We ran DFT-HSE06 on HgBeS2 [I-42d] and found that its theoretical Eg is 2.5 eV. When CuHg [Pm-3m] is calculated with r²SCAN+rVV10, the formation energy is 0.2 eV per atom. When LuNiO2 [C2/m] is calculated with r²SCAN+U, the G-modulus is 26 GPa and the Young modulus is 74 GPa. When Nb6WBi [P4/nmm] is calculated with DFT-r2SCAN, the bulk modulus is 98 GPa. We ran DFT-r2SCAN on Rh3B7O13Br [F-43c] and found that its net magnetic moment μ is 0.0 μ_B/atom. We ran DFT-r2SCAN on YNb3O6 [P-62m] and found that its bulk modulus is 173 GPa. We ran DFT-r2SCAN on LiMnOs3 [P212121] and found that its ρ is 14.81 g/cc, its decomposition energy (negative if stable) is 181 meV per atom, its crystal binding energy relative to isolated atoms is 5.70 eV per atom and its Fermi-level density of states is 0.54 per eV per atom. When BeCN2 [I-4m2] is calculated with DFT-r2SCAN, the formation energy is -0.5 eV per atom. When InGeTe3 [P-31m] (start: r²SCAN) is calculated with G0W0 from r²SCAN, the minimum direct gap from r²SCAN-based G₀W₀ is 1.39 eV and the energy of the minimum direct gap above Eg in r²SCAN-based G₀W₀ is 0.24 eV. When the (10-11) surface plane of VCrAl [P-3m1] is calculated with DFT-r2SCAN, the E_surf is 2.2 J m-2. We ran r²SCAN+rVV10 on the (100) surface plane of CaY2S4 [I-4m2] and found that its E_surf is 0.6 J m-2. We ran DD-RSH-CAM with spin-orbit coupling on MgGeO3 [C2221] and found that its theoretical Eg is 8.0 eV. When MgGeO3 (Pbca) is measured, the optical gap is 5.68 eV (polycrystal, 295 K, diffuse reflectance). We ran DFT-r2SCAN on SrCaTa2O6 [Pmc21] and found that its G-modulus is 76 GPa and its Young modulus is 199 GPa. We ran r²SCAN+rVV10 on VSCl [I41md] and found that its formation energy is -1.3 eV per atom. When K2Ti5Se8 [Pm] is calculated with DFT-r2SCAN, the cell volume per atom is 22 Å³/atom. We ran r²SCAN+rVV10 on La(TeO2)(SO4) [P-421m] (remark: the magnetic order is undecided) and found that its largest local moment is 0.13 μ_B and its saturation magnetization is 0.08 T.